DFT results

Task: estimate the diffusion Monte Carlo on cohesion (with LDA's fixed nodes, against r2SCAN) result for calcite-type AlBO3.
Answer: correction by diffusion Monte Carlo to the cohesive energy -0.02 eV per atom

Task: estimate the r2SCAN+rVV10 result for RbTlNi3S4 (Cmmm).
Answer: net moment 0.00 μB/atom

Q: What does r2SCAN give for CeNH (P4/nmm)?
A: The volume is 14.3 Å³/atom.

Task: estimate the r2SCAN+D4 result for anorpiment (As2S3).
Answer: energy of formation -0.17 eV/atom
Measurements on As2S3 (P21/c) find a formation enthalpy of -0.1899 eV/atom (298 K, fluorine bomb calorimetry).

Task: estimate the r2SCAN+D4 result for (SeO2)(Cl2)2 (Fdd2).
Answer: density 2.51 g/cm³ and energy above competing phases 116 meV/atom

Q: What does r2SCAN+U+rVV10 give for V2OCl6 (C2/m)?
A: The density is 2.88 g/cm³ and the energy above competing phases is 17 meV/atom.

Task: estimate the r2SCAN result for NaAlSn2S6 (I-42d).
Answer: net moment 0.00 μB/atom

Task: estimate the r2SCAN result for Zr6Rh2Pd (I4/mcm).
Answer: shear modulus 13.1 GPa and Young's modulus 38.1 GPa

Q: What does r2SCAN+rVV10 give for PbSnS2 (P2_1/m)?
A: The energy of formation is -0.58 eV/atom.

Task: estimate the r2SCAN result for CaZrGeO5 (P-1).
Answer: energy of formation -2.98 eV/atom

Q: What does r2SCAN+U+rVV10 give for CrCl (Cmcm)?
A: The net moment is 0.00 μB/atom.

Q: What does r2SCAN give for RbK3Br4 (Pm-3m)?
A: The volume is 37.6 Å³/atom.

Q: What does HSEsol give for FrAcSiS4 (P2_12_12_1)?
A: The calculated band gap is 4.05 eV.

Q: What does r2SCAN give for Li4PbO4 (Cmcm)?
A: The volume is 10.8 Å³/atom.
Experimentally, it has a volume of 10.99 Å³/atom (diffraction).

Q: What does r2SCAN give for FrAtBr (Cmmm)?
A: The calculated least direct gap is 1.87 eV.

Q: What does r2SCANh give for Fr2SiS3 (C2/m)?
A: The volume is 35.4 Å³/atom.

Task: estimate the r2SCAN result for Ca5Ir2N6 (I4/mmm).
Answer: volume 15.5 Å³/atom

Q: What does HSEsol give for CsNaBaBr4 (Pnma)?
A: The volume is 43.6 Å³/atom.

Q: What does r2SCAN give for KCrSe (Cmcm)?
A: The largest atomic moment is 3.79 μB, the magnetisation is 0.00 T and the lead of parallel spins over the best other order is -125 meV per magnetic atom.

Q: What does r2SCAN+U give for Eu2CoSi2O7 (P-42_1m)?
A: The net moment is 0.92 μB/atom.

Q: What does HSE06 give for Te2IBr (C2/m)?
A: The calculated band gap is 1.47 eV.

Task: estimate the PBE result for Li4TeCl2 (I41/a).
Answer: energy of formation -1.46 eV/atom

Task: estimate the G0W0 with spin-orbit coupling result for TlMgF3 (Pm-3m).
Answer: calculated band gap 6.82 eV

Task: estimate the PBE+U result for Rb3CrO(CO3)2 (Cmmm).
Answer: density 3.59 g/cm³